formula, space group, case, method, remark, result, expt.
MgHg2Zn5S8, P3m1, -, TASK, -, hole conductivity effective mass (directional harmonic mean) 0.647 m_e, -
Cu2InGa, P4/mmm, on the lattice of Ir2InGa, HSE12s, -, calculated energy gap 0.00 eV, -
TlNaCdO2, C2/m, -, MACE-MPA-0 (machine-learned potential), -, formation energy -1.04 eV per atom, -
AuPtBaGe₂, No. 119, -, DFT-PBEsol, -, DOS near EF (about ±0.2 eV) 0.588 states/eV per atom, -
LiO, P-62m, at 3 GPa, AM05, -, V/N 8.1 Å^3/atom, LiO (P63/mmc) at ambient pressure: volume = 8.47 Å³/atom (diffraction)
PtScLi, No. 11, -, DFT-r2SCAN, -, a 4.239 Å; lattice parameter b 5.157 Å; unit-cell parameter c 5.125 Å; theoretical density 8.044 g/cm3; average nearest-neighbor distance 2.665 Å; average distance from Li to its 12 nearest neighbors 2.868 Å, -
InZnBa, No. 12, -, PET-OMat-S (machine-learned potential), doubtful: it relaxed to a cell whose proportions differ from the given one's by over 8%; without LO-TO splitting, highest phonon wavenumber at q = 0 (without LO–TO splitting) 135 1/cm, -
MoAg₂BaS₄, No. 23, -, PBEsol+DMFT, not the ground state, calculated energy gap 0.35 eV, -
AlB₂ (aluminium diboride), No. 191, -, DFT-r2SCAN, -, "DOS near EF (about ±0.4 eV) 0.117 states/eV per atom; direction-averaged ωp 9.170 eV; in-plane Drude plasma frequency 8.438 eV; ħω_p,c 10.48 eV; mean ρ0 × λ over crystal directions 9.210 10⁻¹⁶ Ω m²; ρ0λ within the basal plane 11.17 10⁻¹⁶ Ω m²", -
LaY3Te4F4, P2/m, -, DFT-HSE06, -, theoretical density 5.422 g/cm3; average nearest-neighbor distance 2.735 Å; a 7.275 Å; lattice parameter b 4.188 Å; unit-cell parameter c 10.26 Å; β angle of the conventional unit cell 103.7 deg, -
Au₃Ca₂, No. 164, -, DFT-PBEsol, -, DOS near EF (about ±0.2 eV) 0.343 states/eV per atom; polycrystalline shear modulus in the Voigt-Reuss-Hill approximation 9.71 GPa; VRH-averaged elastic modulus E 27.46 GPa; elastic stiffness constant C11 69.10 GPa; elastic stiffness constant C12 55.15 GPa; elastic stiffness constant C13 34.36 GPa, -
ScSbO₄, No. 12, -, DFT-r2SCAN, -, electron effective mass 0.77 m_e, -
GaCuGe₂O₆, No. 146, -, DFT-r2SCAN, -, DOS near EF (about ±0.2 eV) 0.438 states/eV per atom, -
CsNbCl₆ (caesium hexachloroniobate(V)), No. 166, -, DFT-r2SCAN, without LO-TO splitting, highest phonon wavenumber at q = 0 (without LO–TO splitting) 367 1/cm, -
La₄SbAs₃, No. 221, -, DFT-PBEsol, -, "speed of sound (shear waves, polycrystal) 2.473 km/s; Debye temperature from elastic constants 263.9 K", -
Zn₂CdS₃, No. 9, under an applied pressure of 8 GPa, DFT-r2SCAN, -, static dielectric constant 7.9, -
YZn₂Si₂, No. 123, -, r²SCAN-L, -, V/N 17.4 Å^3/atom, -
AlNi₂, No. 139, keeping the Pt₂Al lattice, DFT-r2SCAN, -, average nearest-neighbor distance 2.650 Å; Ni-site bond length averaged over the 13 nearest neighbours 2.819 Å, -
BaMgAg, P4/nmm, -, DFT-r2SCAN, -, "direction-averaged ωp 4.090 eV; in-plane Drude plasma frequency 4.723 eV; ħω_p,c 2.359 eV; mean ρ0 × λ over crystal directions 16.47 10⁻¹⁶ Ω m²; ρ0λ within the basal plane 12.60 10⁻¹⁶ Ω m²; ρλ along the c-axis 42.77 10⁻¹⁶ Ω m²", -
PtGeTe, No. 198, -, PET-MAD-S 1.6 (machine-learned potential), -, V/N 20.8 Å^3/atom, -
CdMg₃Se₄, No. 8, -, PET-OMAD-S (machine-learned potential), -, "speed of sound (shear waves, polycrystal) 1.754 km/s; Debye temperature from elastic constants 197.4 K", -
Cs₂SN₂, No. 166, -, SCAN, -, hole conductivity effective mass (directional harmonic mean) 1.842 m_e, -
TaNbBi2, Pmm2, "+2% biaxial strain in the (010) plane, other dimensions held", DFT-r2SCAN, -, min. optical phonon freq. at Γ (imag. as negative) 37.46 1/cm, -
CaBePH, P3m1, -, DFT-r2SCAN, -, electron effective mass 0.54 m_e, -